| formula | symmetry | theory | result | measured |
|---|---|---|---|---|
| cubic CoAl2O4 | No. 227 | hybrid DFT (HSE06) | calculated lowest direct bandgap 5.161 eV; largest single-site spin moment (m_max) 2.493 μB | ordered moment = 1.9 μB (spinel, for Co, 3 K, neutron powder diffraction); CoAl2O4 (Fd-3m): band gap = 3.9 eV (powder, nanostructure, diffuse reflectance) |
| AlPS4 | P-42c | hybrid DFT (HSE06) | calculated lowest direct bandgap 3.938 eV | - |